DFT results

Q: What does r²SCAN give for β-lithium metagallate?
A: The unit-cell edge length a is 5.405 Å, the cell length b is 6.357 Å and the lattice constant c is 5.014 Å.
Experiment gives it a = 5.395, b = 6.367, c = 5.005 Å (diffraction, on the paper's own axes).

Q: What does revPBE+D3, Reuss's bound, as under hydrostatic pressure give for sodium nitrite (NaNO2) [Imm2]?
A: The bulk modulus is 24 GPa.
Measurements on it find a bulk modulus of 21.9 GPa (single crystal, X-ray diffraction in a diamond anvil cell).

Q: What does r²SCAN give for ZrIrSn [P-62c]?
A: The cohesive energy E_coh is 6.16 eV atom⁻¹.

Task: estimate the vdW-DF2 result for chalcostibite copper antimony disulphide (remark: without LO-TO splitting).
Answer: highest Γ-point phonon frequency 292 cm^-1
Measurements on CuSbS2 (chalcostibite, Pnma) find a highest zone-centre phonon of 335 cm⁻¹ (film, Raman).

Q: What does rVV10 give for antifluorite dilithium oxide?
A: The unit-cell edge length a is 4.615 Å.
As measured, it has a = 4.61 Å (fluorite).

Q: What does revPBE+D3 give for GdAg2 [I4/mmm]?
A: The m_spin(Gd) is 7.01 μ_B.

Task: estimate the optB88-vdW result for delta-aluminum oxide hydroxide [Pmn21].
Answer: unit-cell edge length a 2.854 Å, cell length b 4.253 Å and lattice constant c 4.752 Å
When it is measured, a = 2.832, b = 4.224, c = 4.713 Å (diffraction, on the paper's own axes).

Q: What does BLYP give for beta′-Ni2TiAl?
A: The magnetic moment per atom is 0.00 μB per atom.